DFT results

Crystal & Symmetry & Method & Shear modulus [GPa] & Young's modulus [GPa] & experimental value \\
\hline
V2WCr & F-43m & DFT-r2SCAN & 54 & 151 & - \\
LaBiAl$_{2}$O$_{6}$ & Imm2, no. 44 & DFT-r2SCAN & 110 & 271 & - \\
AlGe & P-1 & DFT-r2SCAN & 43 & 106 & - \\
Pb5Sb8S17 & C2/c & r²SCAN+rVV10 & 15 & 37 & - \\
Sc3SeS2 & P-3m1 & DFT-r2SCAN & 56 & 141 & - \\
Ca2MgPd2 & Immm & DFT-PBEsol & 27 & 70 & - \\
K2MoO4 & C2/m & r²SCAN+rVV10 & 12 & 31 & - \\
Rb$_{2}$Au$_{3}$Pb & Pmma, no. 51 & DFT-r2SCAN & 11 & 30 & - \\
HfGeO4 & I41/a & DFT-r2SCAN & 104 & 272 & - \\
Na$_{2}$HgO$_{2}$ & I4/mmm, no. 139 & r²SCAN+rVV10 & 25 & 66 & - \\
BaSb$_{2}$O$_{6}$ & P-31m, no. 162 & r²SCAN+rVV10 & 44 & 116 & - \\
Ca$_{3}$PtZn$_{2}$ & Pnma, no. 62 & DFT-r2SCAN & 17 & 46 & - \\
TaVW & Imma, no. 74 & DFT-r2SCAN & 103 & 271 & - \\
Sr$_{2}$CdAs$_{2}$ & Cmc2$_{1}$, no. 36 & DFT-r2SCAN & 27 & 67 & - \\
LaAg$_{10}$Al$_{2}$ & Fmmm, no. 69 & DFT-r2SCAN & 24 & 68 & - \\
X2-Lu$_{2}$SiO$_{5}$ & - & DFT-r2SCAN & 68 & 169 & shear modulus 71 GPa (polycrystal, 295 K, impulse excitation), Young's modulus 176 GPa (polycrystal, 295 K, impulse excitation) \\
Fe$_{5}$Co$_{3}$ & Im-3m, no. 229 & DFT-r2SCAN & 122 & 306 & - \\
Sr$_{3}$CuMnO$_{6}$ & C2/c, no. 15 & r²SCAN+U & 64 & 161 & - \\
Zr2TiN2 & Immm & DFT-r2SCAN & 80 & 212 & - \\
NiTeO$_{4}$ & P2/c, no. 13 & DFT-r2SCAN & 86 & 221 & - \\
wurtzite LiBr & P6$_{3}$mc, no. 186 & DFT-r2SCAN & 7 & 19 & LiBr (NaCl structure, Fm-3m): Young's modulus 37.67 GPa (polycrystal, 298 K, Voigt-Reuss-Hill average of single-crystal constants, from single-crystal elastic constants); LiBr (rock salt, Fm-3m): shear modulus 14.7 GPa (300 K, Hill average of single-crystal elastic constants, ultrasonic pulse) \\
HfNbP & P-62m & DFT-r2SCAN & 84 & 218 & - \\
Al(IO$_{3}$)$_{3}$ & P6$_{3}$, no. 173 & DFT-r2SCAN & 24 & 61 & - \\
Sc3P2S & Immm & DFT-r2SCAN & 74 & 180 & - \\